Simulation summary

[HSEsol] NaBeSb [#129]: net spin moment = 0.00 μB/atom
[r2SCAN+rVV10] Tl₃WO₃F₃ [#4]: shear modulus G = 8 GPa, E-modulus = 22 GPa
[a hybrid's calculation of manganese's light (HSE06 ΔSCF on r2SCAN+U's structure, scaled to measurement)] okayamalite (Ca₂SiB₂O₇), ion: Mn2+: Mn²⁺ photoluminescence (PL) energy = 2.13 eV
[the learned potential PET-MAD, at its own relaxed structure and not DFT's] PdThN₂ [#139]: mean atomic volume of the MLFF-optimized structure = 16.07 Å³/atom, formation energy ΔEf with structures relaxed and evaluated by a machine-learned interatomic potential = -0.801 eV/atom, machine-learned force field energy above the hull of competing phases at MLFF-optimised geometries = 299 meV/atom